Simulation summary

crystal; space group; functional; result; measured
MgSnZn8O10; P-4, No. 81; DFT (PBEsol); "theoretical density 5.523 g/cm3; average nearest-neighbor distance ⟨dNN⟩ 1.993 angstrom; lattice parameter along the a axis 7.304 angstrom; cell length c 4.656 angstrom; average distance between Mg and its 4 nearest neighbours 1.982 angstrom; average distance between Sn and its 4 nearest neighbours 2.214 angstrom"; -
Y4AsPSe3; P-6m2, No. 187; r2SCAN meta-GGA; "theoretical density 4.679 g/cm3; average nearest-neighbor distance ⟨dNN⟩ 2.820 angstrom; lattice parameter along the a axis 8.569 angstrom; cell length c 3.898 angstrom; average distance between As and its 6 nearest neighbours 3.247 angstrom; average distance between P and its 6 nearest neighbours 3.053 angstrom"; -
KAg3; Pm-3m, No. 221; DFT (PBE); "theoretical density 6.478 g/cm3; average nearest-neighbor distance ⟨dNN⟩ 3.203 angstrom; lattice parameter along the a axis 4.530 angstrom; average distance between K and its 12 nearest neighbours 3.203 angstrom; average distance between Ag and its 12 nearest neighbours 3.203 angstrom"; -
Li2TaNbO6; R3, No. 146; DFT (PBEsol); "theoretical density 6.073 g/cm3; average nearest-neighbor distance ⟨dNN⟩ 1.931 angstrom; average distance between Ta and its 6 nearest neighbours 1.993 angstrom; average distance between Nb and its 6 nearest neighbours 1.992 angstrom"; -
Sc2AlGaN4; Cm; DFT (PBE); "theoretical density 4.830 g/cm3; average nearest-neighbor distance ⟨dNN⟩ 2.123 angstrom; lattice parameter along the a axis 10.22 angstrom; unit cell dimension b 3.084 angstrom; cell length c 5.360 angstrom; lattice angle β of the conventional cell 99.18 degrees"; -
KNaLa2Ti4O12; Imm2; DFT (PBE); "theoretical density 4.950 g/cm3; average nearest-neighbor distance ⟨dNN⟩ 2.059 angstrom; lattice parameter along the a axis 5.548 angstrom; unit cell dimension b 15.72 angstrom; cell length c 5.566 angstrom; average distance between K and its 12 nearest neighbours 2.855 angstrom"; -
MgCr2Se4; Fd-3m, No. 227; DFT (PBEsol); "theoretical density 4.944 g/cm3; average nearest-neighbor distance ⟨dNN⟩ 2.521 angstrom; lattice parameter along the a axis 10.61 angstrom; average distance between Mg and its 4 nearest neighbours 2.545 angstrom"; -
Pd2AsPBr2; P21; DFT (PBE); "theoretical density 5.783 g/cm3; average nearest-neighbor distance ⟨dNN⟩ 2.366 angstrom; lattice parameter along the a axis 5.864 angstrom; unit cell dimension b 6.871 angstrom; cell length c 6.821 angstrom; lattice angle β of the conventional cell 90.50 degrees"; -
ZrTiO4; P21/m, No. 11; DFT (PBEsol); "theoretical density 5.250 g/cm3; average nearest-neighbor distance ⟨dNN⟩ 1.970 angstrom; lattice parameter along the a axis 5.637 angstrom; unit cell dimension b 3.369 angstrom; cell length c 7.212 angstrom; lattice angle β of the conventional cell 110.3 degrees"; ZrTiO4 (orthorhombic, Pbcn): density 5.15 g/cm³ (theoretical density from unit cell)
HfZrTi2O8; Pm; DFT (PBEsol); "theoretical density 3.695 g/cm3; average nearest-neighbor distance ⟨dNN⟩ 1.884 angstrom; lattice parameter along the a axis 6.182 angstrom; unit cell dimension b 3.848 angstrom; cell length c 9.326 angstrom; lattice angle β of the conventional cell 91.54 degrees"; -
PbSiGe10; P1; DFT (PBEsol); "theoretical density 6.292 g/cm3; average nearest-neighbor distance ⟨dNN⟩ 2.494 angstrom; lattice parameter along the a axis 5.962 angstrom; unit cell dimension b 6.005 angstrom; cell length c 7.088 angstrom; average distance between Pb and its 4 nearest neighbours 2.760 angstrom"; -
LaPd3Pt2; P6/mmm, No. 191; DFT (PBEsol); "theoretical density 12.97 g/cm3; average nearest-neighbor distance ⟨dNN⟩ 2.745 angstrom; lattice parameter along the a axis 5.360 angstrom; cell length c 4.365 angstrom; average distance between Pd and its 6 nearest neighbours 2.677 angstrom; average distance between Pt and its 6 nearest neighbours 2.675 angstrom"; -
CdHg3Br8; Pmm2, No. 25; PBE+D3(BJ); "theoretical density 5.641 g/cm3; average nearest-neighbor distance ⟨dNN⟩ 2.655 angstrom; lattice parameter along the a axis 4.182 angstrom; unit cell dimension b 8.359 angstrom; cell length c 11.40 angstrom; average distance between Br and its 2 nearest neighbours 2.658 angstrom"; -
SiGe7; R3; DFT (PBEsol); "theoretical density 5.417 g/cm3; average nearest-neighbor distance ⟨dNN⟩ 2.437 angstrom; lattice parameter along the a axis 9.750 angstrom; cell length c 5.993 angstrom; average distance between Si and its 4 nearest neighbours 2.431 angstrom; average distance between Ge and its 4 nearest neighbours 2.477 angstrom"; -
β-LiAg; Pm-3m, No. 221; DFT (PBEsol); "theoretical density 6.279 g/cm3; average nearest-neighbor distance ⟨dNN⟩ 2.702 angstrom; average distance between Li and its 8 nearest neighbours 2.702 angstrom; average distance between Ag and its 8 nearest neighbours 2.702 angstrom"; density 5.99 g/cm³ (CsCl type)
Mg; Im-3m, No. 229; DFT (PBEsol); "theoretical density 1.804 g/cm3; average distance between Mg and its 8 nearest neighbours 3.075 angstrom"; Mg (HCP, P63/mmc): density 1.74 g/cm³ (298 K)
FePtNi6; Fm-3m; DFT (PBEsol); "theoretical density 11.18 g/cm3; average nearest-neighbor distance ⟨dNN⟩ 2.511 angstrom; lattice parameter along the a axis 7.102 angstrom; average distance between Pt and its 12 nearest neighbours 2.511 angstrom; average distance between Fe and its 12 nearest neighbours 2.511 angstrom"; -
Pd3PtSe4S4; P-1, No. 2; DFT (PBEsol); "theoretical density 6.431 g/cm3; average nearest-neighbor distance ⟨dNN⟩ 2.280 angstrom; lattice parameter along the a axis 5.569 angstrom; unit cell dimension b 5.650 angstrom; cell length c 7.866 angstrom; average distance between Pd and its 4 nearest neighbours 2.376 angstrom"; -
TaNb; Pm-3m, No. 221; DFT (PBE); "theoretical density 12.48 g/cm3; average nearest-neighbor distance ⟨dNN⟩ 2.871 angstrom; average distance between Ta and its 8 nearest neighbours 2.871 angstrom; average distance between Nb and its 8 nearest neighbours 2.871 angstrom"; -
HfTiO4; Pmc21; DFT (PBEsol); "theoretical density 4.391 g/cm3; average nearest-neighbor distance ⟨dNN⟩ 1.890 angstrom; lattice parameter along the a axis 3.849 angstrom; cell length c 6.124 angstrom; average distance between Hf and its 5 nearest neighbours 2.009 angstrom"; HfTiO4 (Pbcn): density 7.21 g/cm³
double perovskite Cs2AgInBr6; Fm-3m, No. 225; DFT (PBEsol); "theoretical density 4.947 g/cm3; average nearest-neighbor distance ⟨dNN⟩ 2.934 angstrom; lattice parameter along the a axis 10.91 angstrom; average distance between Br and its 2 nearest neighbours 2.728 angstrom"; a = 11 Å (cubic double perovskite, powder, XRD)
Zn8La4C4As3P; I4mm, No. 107; DFT (PBE); "theoretical density 5.995 g/cm3; average nearest-neighbor distance ⟨dNN⟩ 2.306 angstrom; lattice parameter along the a axis 8.058 angstrom; cell length c 11.80 angstrom; average distance between P and its 8 nearest neighbours 2.865 angstrom; average distance between As and its 8 nearest neighbours 2.909 angstrom"; -
RhCoNi3; Imm2, No. 44; DFT (PBEsol); "theoretical density 10.07 g/cm3; average nearest-neighbor distance ⟨dNN⟩ 2.429 angstrom; lattice parameter along the a axis 2.524 angstrom; unit cell dimension b 3.525 angstrom; cell length c 12.53 angstrom; average distance between Co and its 12 nearest neighbours 2.485 angstrom"; -
rocksalt TiC; -; DFT (PBEsol); "theoretical density 5.021 g/cm3; average nearest-neighbor distance ⟨dNN⟩ 2.147 angstrom; average distance between Ti and its 6 nearest neighbours 2.147 angstrom"; density 4.9 g/cm³ (whisker)
NaLiCl2; P4/mmm; DFT (PBEsol); "theoretical density 2.151 g/cm3; average nearest-neighbor distance ⟨dNN⟩ 2.689 angstrom; average distance between Li and its 6 nearest neighbours 2.690 angstrom; average distance between Na and its 6 nearest neighbours 2.690 angstrom"; -
InGa3N2As2; Pm; DFT (PBE); "theoretical density 5.739 g/cm3; average nearest-neighbor distance ⟨dNN⟩ 2.125 angstrom; lattice parameter along the a axis 6.072 angstrom; unit cell dimension b 3.689 angstrom; cell length c 6.484 angstrom; lattice angle β of the conventional cell 91.29 degrees"; -
Cd2HfO4; Pbam, No. 55; DFT (PBE); "theoretical density 8.229 g/cm3; average nearest-neighbor distance ⟨dNN⟩ 2.145 angstrom; lattice parameter along the a axis 5.570 angstrom; unit cell dimension b 10.47 angstrom; cell length c 3.233 angstrom; average distance between Hf and its 6 nearest neighbours 2.107 angstrom"; -
Si3GeO8; P1, No. 1; DFT (PBEsol); "theoretical density 2.236 g/cm3; average nearest-neighbor distance ⟨dNN⟩ 1.633 angstrom; lattice parameter along the a axis 4.962 angstrom; average distance between Si and its 4 nearest neighbours 1.627 angstrom"; -
BaCaAl7Ga; P2, No. 3; DFT (PBE); "theoretical density 3.208 g/cm3; average nearest-neighbor distance ⟨dNN⟩ 2.808 angstrom; lattice parameter along the a axis 6.327 angstrom; unit cell dimension b 6.353 angstrom; cell length c 6.430 angstrom; lattice angle β of the conventional cell 119.2 degrees"; -
HfTa3C4; P-43m; DFT (PBEsol); "theoretical density 11.27 g/cm3; average nearest-neighbor distance ⟨dNN⟩ 2.086 angstrom; lattice parameter along the a axis 4.840 angstrom; average distance between Hf and its 4 nearest neighbours 2.156 angstrom; average distance between Ta and its 4 nearest neighbours 2.076 angstrom"; -
AlIn3O6; R3, No. 146; DFT (PBE); "theoretical density 6.485 g/cm3; average nearest-neighbor distance ⟨dNN⟩ 2.017 angstrom; lattice parameter along the a axis 5.392 angstrom; cell length c 14.26 angstrom; average distance between In and its 6 nearest neighbours 2.219 angstrom"; -
La3Te2S; I4/mmm, No. 139; r2SCAN meta-GGA; "theoretical density 6.189 g/cm3; average nearest-neighbor distance ⟨dNN⟩ 3.000 angstrom; lattice parameter along the a axis 4.450 angstrom; cell length c 19.08 angstrom; average distance between Te and its 6 nearest neighbours 3.239 angstrom; average distance between S and its 6 nearest neighbours 3.041 angstrom"; -